Computed values

r2SCAN run on yttrium zirconate (C2/m), (0 1 0)-oriented surface, 9.4 Å slab finished: conduction band minimum below the vacuum level = 1.79 eV
mBEEF run on Li4SrAs2 (R-3m) (remark: doubtful: it includes the strain energy of another functional's geometry) finished: enthalpy of formation = -0.99 eV atom⁻¹
r2SCAN run on Sc6Te4S (C2/m) finished: near-Fermi-level density of states (DOS, window half-width ≈ 0.4 eV) = 0.527 states/eV per atom, polycrystalline shear modulus in the Voigt-Reuss-Hill approximation = 30.28 GPa, Hill-averaged Young's modulus = 77.32 GPa, Poisson's ratio from the Hill-averaged bulk and shear moduli = 0.277, longitudinal acoustic velocity (polycrystalline average) = 4.484 km/s, speed of sound (shear waves, polycrystal) = 2.491 km/s
HSE06 run on Tl2SnF2Br3Cl (Cm) finished: theoretical bandgap energy = 3.29 eV
SG4 run on Cu5Ge (C2/m), (100) surface, 11.4 Å film finished: work function φ = 4.15 eV
PBEsol run on RaCd2Sb2 (P-3m1), In substituting for Cd, 1 in 12 finished: substitution energy E_sub = 0.39 eV
HSE06 run on CuAg3Cd2Ge2S4Se4 (C2) finished: volume per atom = 24.0 Å^3/atom
HSE06 run on silver indium telluride (I-42d), Al replacing In, doped with 25% aluminum finished: theoretical largest Eg near the Fermi energy = 1.214 eV, theoretical energy gap between occupied and unoccupied states = 1.214 eV; vs measured: undoped AgInTe2 (I-42d): band gap = 1.03 eV
r2SCAN run on SrLaO4 (Cm) finished: smallest interatomic separation = 1.368 Å
r2SCAN run on BaYB12 (Fm-3m), neutral Y vacancy, 56-atom cell finished: near-Fermi-level density of states (DOS, window half-width ≈ 0.4 eV) = 0.049 states/eV per atom
r2SCAN run on ordered Zr0.625Ti0.375N (P4/mmm), W replacing Zr (site 1 of 3), doped with 10% tungsten finished: lattice parameter along the a axis = 3.156 Å, c-axis length = 17.77 Å, ⟨d⟩ from the doped site to its 6 NNs = 2.236 Å, relative change in mean atomic volume = -1.337 %
r2SCAN+rVV10 run on germanium dioxide (Pnma), (1 0 0)-oriented surface, 9.7 Å slab (remark: doubtful: it includes the strain energy of another functional's geometry) finished: surface energy γ = 1.37 J/m2
rev-vdW-DF2 run on ordered CuSn0.5Ge0.5O3 (Pmm2) finished: near-Fermi-level density of states (DOS, window half-width ≈ 0.4 eV) = 0.387 states/eV per atom
r2SCAN run on Cu5In (Cmmm) finished: lattice parameter along the a axis = 3.793 Å, b-axis length = 10.91 Å, c-axis length = 3.782 Å, density ρ = 9.182 g/cm³, mean nearest-neighbour distance = 2.563 Å, smallest interatomic separation = 2.503 Å
HSE06 run on ordered Cd0.4Zn0.6Se (I-4m2) finished: theoretical largest Eg near the Fermi energy = 1.895 eV, theoretical energy gap between occupied and unoccupied states = 1.895 eV
vdW-DF-cx run on Mg12RhIn3 (P4/mmm), neutral Mg monovacancy (site 4 of 5), periodic cell with 32 atoms finished: near-Fermi-level density of states (DOS, window half-width ≈ 0.4 eV) = 0.436 states/eV per atom
PBEsol+D3(BJ)+SOC run on ordered Mg0.5Cd0.5Se (P-4m2), Sb replacing Se, on 1 of 16 sublattice sites (remark: doubtful: the moment doesn't fit the electron count, so bands are partly filled on this k-mesh) finished: net μ_spin per cell = 0.836 Bohr magnetons, largest atomic spin magnetic moment = 0.184 Bohr magnetons, largest absolute orbital contribution to an atom's magnetic moment = 0.031 Bohr magnetons
mBEEF run on SrSi2-type barium disilicide, Al replacing Si, on 1 of 32 sublattice sites (remark: doubtful: it includes the strain energy of another functional's geometry) finished: substitution energy E_sub = 0.16 eV
PBEsol run on Ir2AuZn4 (Cmmm), neutral Au monovacancy, periodic cell with 28 atoms finished: near-Fermi-level density of states (DOS, window half-width ≈ 0.4 eV) = 0.323 states/eV per atom
LDA run on InAl2BP4 (Amm2) finished: volume per atom = 18.8 Å^3/atom
r2SCAN run on strontium tellurate (I41/a), neutral native O interstitial, periodic cell with 24 atoms finished: largest host-atom relaxation distance = 1.233 Å
r2SCAN+SOC run on La2Ru2Al (Immm) finished: near-Fermi-level density of states (DOS, window half-width ≈ 0.2 eV) = 0.581 states/eV per atom
r2SCAN run on AuCuF6 (R-3), Cd replacing Au, on 1 of 4 sublattice sites (remark: doubtful: two programs disagree under PBEsol) finished: c-axis length = 13.95 Å, ⟨d⟩ from the doped site to its 6 NNs = 2.199 Å, relative change in mean atomic volume = -2.041 %
r2SCAN+D3(BJ) run on ordered Hf0.5Ti0.5TaSe4 (Cm), isolated sheet, 1L finished: enthalpy of formation = -1.06 eV atom⁻¹
PBEsol run on SrCa2Ga2 (P4/mbm) (remark: doubtful) finished: near-Fermi-level density of states (DOS, window half-width ≈ 0.4 eV) = 0.773 states/eV per atom
r2SCAN run on Hf2MnRh (P4/mmm), Cr replacing Mn, on 1 of 8 sublattice sites finished: near-Fermi-level density of states (DOS, window half-width ≈ 0.4 eV) = 0.405 states/eV per atom, spin polarization near EF = -23.34 %, net μ_spin per cell = 1.515 Bohr magnetons, largest atomic spin magnetic moment = 1.953 Bohr magnetons
PBEsol+SOC run on CrIr2 (P-62m), (10-10)-oriented surface, 6.2 Å slab finished: work function φ = 5.08 eV
r2SCAN run on YNi2Sb2 (P4/nmm), (100) surface, 8.7 Å film finished: near-Fermi-level density of states (DOS, window half-width ≈ 0.2 eV) = 0.544 states/eV per atom
PBEsol run on Pt3Ni4 (R3m), (11-20)-oriented surface, 5.3 Å slab finished: magnetic moment per atom = 0.58 Bohr magnetons per atom
r2SCAN run on Zr2TaMoC4 (R3m), (11-20)-oriented surface, 6.4 Å slab finished: theoretical bandgap energy = 0.00 eV
PBEsol+SOC run on iron disilicide (P4/mmm), Cu replacing Fe, on 1 of 8 sublattice sites finished: near-Fermi-level density of states (DOS, window half-width ≈ 0.4 eV) = 0.399 states/eV per atom, net μ_spin per cell = 1.462 Bohr magnetons, largest atomic spin magnetic moment = 0.296 Bohr magnetons, largest absolute orbital contribution to an atom's magnetic moment = 0.003 Bohr magnetons
MS1 run on AgBi2Se3Cl (P21/m), (0 1 0)-oriented surface, 6.1 Å slab finished: ionisation energy = 5.42 eV